Bi4LiO14Ta3 (C2/c) by MACE-MPA-0 (machine-learned potential) -> bulk modulus K 103 GPa
PtW8 (I4/mmm) by r²SCAN -> bulk modulus K 310 GPa
AsHf2Sc (Cmcm) by GGA-PBEsol -> bulk modulus K 112 GPa
N4Ti3 (Pnma) by MACE-MPA-0 (machine-learned potential) -> bulk modulus K 217 GPa; vs experiment: N4Ti3 (I-43d): bulk modulus = 290 GPa (X-ray P-V equation of state in a diamond anvil cell)
TiMnCoSn (F-43m) by r²SCAN -> bulk modulus K 195 GPa
Li2GeSe3 (Cm) by r²SCAN -> bulk modulus K 23 GPa
Ba2LiO2F (R-3m) by GGA-PBEsol -> bulk modulus K 51 GPa
S2Sc3Se2 (C2/m) by MACE-MPA-0 (machine-learned potential) -> bulk modulus K 56 GPa
BaBiSbZn (I4/mmm) by PET-OMat-S (machine-learned potential) -> bulk modulus K 33 GPa
B2Cd2Fe3 (Cmmm) by MACE-MPA-0 (machine-learned potential) -> bulk modulus K 116 GPa
GeHgS (Pmn21) by PET-OMAD-S (machine-learned potential) -> bulk modulus K 23 GPa
Ru2YZn3 (P6/mmm) by r²SCAN -> bulk modulus K 137 GPa
Cd2SiO4 (I4/mmm), on the lattice of Ca2SiO4 by GGA-PBEsol -> bulk modulus K 189 GPa; vs experiment: Cd2SiO4 (thenardite structure, Fddd): bulk modulus = 119.5 GPa (high-pressure structure refinement)
IrMn4Ta5 (P4/mmm) by r²SCAN -> bulk modulus K 259 GPa
Bi2CF2 (P-3m1) by rVV10 -> bulk modulus K 81 GPa
rocksalt SeSn by DFT-LDA -> bulk modulus K 59 GPa; vs experiment: SeSn (alpha-SeSn, GeS type, orthorhombic Pnma): bulk modulus = 31.1 GPa (synchrotron powder XRD in DAC)
LaPPd (P63/mmc) by r²SCAN -> bulk modulus K 109 GPa
Au2Nb2Ta (I4/mmm) by GGA-PBEsol -> bulk modulus K 202 GPa
Al2As3In4N3 (P3m1) by PET-MAD-S 1.6 (machine-learned potential) -> bulk modulus K 88 GPa
O4SiTi (Pmmm) by MACE-MPA-0+D3(BJ) (machine-learned potential) -> bulk modulus K 242 GPa
La2NiPdPt8 (P63/mmc) by GGA-PBEsol -> bulk modulus K 195 GPa
CaCu2Al (R-3m) by DFT-LDA -> bulk modulus K 65 GPa
FeHgPt6 (P4/mmm) by SevenNet-l3i5 (machine-learned potential) -> bulk modulus K 235 GPa
AlInPSb (Pmc21) by r²SCAN -> bulk modulus K 62 GPa
Ca2Zn4AlSn3 (C222) by PET-OMat-S (machine-learned potential) -> bulk modulus K 49 GPa
Co2PdPtFe8 (C2/m) by MACE-MPA-0 (machine-learned potential) -> bulk modulus K 196 GPa
Au4Ni (I4/mmm) by EAM (force field) -> bulk modulus K 159 GPa
BiNaO6Sn2 (C2/m) by MACE-MPA-0 (machine-learned potential) -> bulk modulus K 48 GPa
MoWB (P4/mbm) by GGA-PBEsol -> bulk modulus K 329 GPa
AuBa2NiSb2 (P-6m2) by HSE -> bulk modulus K 52 GPa
Al2Ba2InS8V (P-42m), using the Sr2VInAl2S8 cell parameters by r²SCAN -> bulk modulus K 49 GPa
As7Ga6In (R3m) by PET-OMat-S (machine-learned potential) -> bulk modulus K 56 GPa